Calculated properties

formula, symmetry, case, experiment, functional, result
AgCuIn2Se2Te2, C2, -, -, HSE, volume per atom 29 A^3/atom
InNY3, "Pm-3m, #221", -, -, AM05, volume per atom 22 A^3/atom
chalcopyrite CuGaS2, I-42d, "-3% uniaxial strain along [110], other dimensions held", "unstrained CuGaS2 (chalcopyrite, I-42d): band gap = 2.43 eV (direct)", HISS+SOC, calculated band-gap energy 3.0 eV
B2ReTi2, "P4/mbm, #127", -, volume = 11.09 Å³/atom (diffraction), rev-vdW-DF2, volume per atom 11 A^3/atom
NbPd, "P4/nmm, #129", -, -, r²SCAN, lowest zone-center optical phonon frequency (negative if imaginary) 132.9 cm⁻¹
O6PtSrW, "P312, #149", -, -, GGA-PBEsol, volume per atom 14 A^3/atom
Sb4AlNAs4, I-4, -, -, HSE, volume per atom 24 A^3/atom
Al3AsInP2Sb, "Amm2, #38", -, -, PET-MAD-S 1.6 (machine-learned potential), GH 33.88 GPa; E_Hill 86.48 GPa; highest Gamma-point phonon wavenumber of the calculated cell 386.7 cm⁻¹; ΔH_mix relative to InAl3P2As2 (Amm2) and InAl3P2Sb2 (Amm2) 26.91 meV/atom; Voigt-Reuss-Hill Poisson ratio ν_VRH 0.276; calculated Vickers hardness (empirical relation) 5.116 GPa
CdBiP, I212121, -, -, PET-OMAD-S (machine-learned potential), ΔHf 0.1 eV/atom
Na2Ga2OSe3, C2, -0.5% uniaxial strain along [010], -, r²SCAN, elastic strain energy 0.074 meV/atom; σ_uniaxial (tensile > 0) -0.213 GPa
CuNiTiZn, "F-43m, #216", -, -, r²SCAN, electron-phonon coupling constant λ 0.591; mean free path le of conduction electrons at 300 K 2.354 nm
Lu2O3, "Pnma, #62", -, "Lu2O3 (Ia-3): refractive index = 1.91 (polycrystal, at 1060 nm, prism method)", HSE06+BSE, RI at 589 nm (incl. excitons) 2.132